DFT results

DFT (PBE) run on GeSe2 (Fdd2), (100) surface, 9.8 Å film finished: surface energy = 0.25 J/m²
r2SCAN+rVV10 run on Mo2NbTi (Imm2, orthorhombic) finished: density of states within about 0.2 eV of the Fermi level = 0.802 states/eV per atom, mean Fermi velocity = 4.485 10⁵ m/s
DFT (PBE) run on TaSiC2 (P-4m2, tetragonal), boron at the carbon position, 1 in every 16 substituted finished: substitution energy = 0.48 eV
DFT (PBEsol) run on GaInS3 (Cc, monoclinic) finished: volume = 23.8 Å³ per atom
DFT (PBEsol) run on SnGeSi4O12 (C2) (remark: doubtful) finished: hole mass (harmonic mean over directions) = 3.760 m_e
vdW-DF-cx run on MgNSe3 (R-3, rhombohedral), oxygen at the nitrogen position, 12.5% O doping finished: density of states within about 0.4 eV of the Fermi level = 0.183 states/eV per atom
PBE+D3(BJ) run on 1T-tin diselenide, atomically thin sheet, 2-layer-thick film finished: mean distance to the nearest neighbour = 2.729 Å, height between the outermost atoms = 9.200 Å, mean spacing of the layers = 6.005 Å
HSE06@PBE run on LiNO2 (Imm2) finished: calculated smallest direct gap = 4.272 eV
PET-MAD-S 1.6+D3(BJ) (machine-learned potential) run on TiAsCl (P3m1) finished: energy of formation = -1.13 eV per atom
DFT (PBE) run on (001)-oriented yttrium nitride surface (Fm-3m, cubic), film 7.2 angstroms in thickness finished: calculated smallest direct gap = 0.262 eV [lab value: bulk YN (Fm-3m): smallest direct gap = 1.45 eV (powder, optical absorption edge)]
LAK run on PtTe2 (P-3m1), neutral Pt vacancy, 27-atom cell finished: density of states within about 0.4 eV of the Fermi level = 0.396 states/eV per atom
DFT (PBEsol) run on rock-salt zirconium nitride finished: density of states within about 0.4 eV of the Fermi level = 0.311 states/eV per atom
DFT (PBE) run on ZrGeTe (P4/nmm), (100) surface, 5.8 Å film finished: surface energy = 1.21 J/m²
DFT (PBEsol) run on Al2Ga2GeO8 (C2/m, monoclinic) finished: volume = 10.3 Å³ per atom
HSE06@PBE run on Cd2SeTe (P3m1), (11-20) surface, 4.4 Å film finished: ionization potential = 6.23 eV
DFT (PBE) run on Zn4MgO5 (R3m, rhombohedral) finished: energy of formation = -1.67 eV per atom
DFT (PBEsol) run on orthorhombic LaScO3 (Pnma), (001) surface, 8.5 Å film finished: ionization potential = 5.71 eV
PET-MAD-S 1.6+D3(BJ) (machine-learned potential) run on In2TeSe (R3m, rhombohedral), atomically thin sheet, 2-layer-thick film finished: cleavage energy = 0.29 J/m²
SevenNet-l3i5+D3(BJ) (machine-learned potential) run on Hf2SnS6 (C2/m) finished: bulk modulus = 43 GPa
vdW-DF-cx run on Bi2Sb2SeTe5 (Pm), sheet, 2 layers finished: mean electron mass = 0.09 electron masses
PBE+D3(BJ) run on tungsten sulfoselenide (P-6m2, hexagonal), neutral vacant tungsten site (next to 3 S and 3 Se), 36-atom supercell finished: mean outward shift of the defect site's first shell of neighbours = -0.015 Å, largest shift of a host atom = 0.145 Å
DFT (PBE) run on zinc-blende GaAs (F-43m), (110) surface, 14.2 Å film finished: calculated band gap = 0.76 eV [lab value: bulk GaAs (cubic, F-43m): band gap = 1.4 eV (298 K)]
DFT (PBEsol) run on SrPSe3, atomically thin sheet finished: electron affinity = 3.68 eV
revTPSS run on CSi3 (R3m, rhombohedral) (remark: doubtful) finished: density of states within about 0.4 eV of the Fermi level = 0.204 states/eV per atom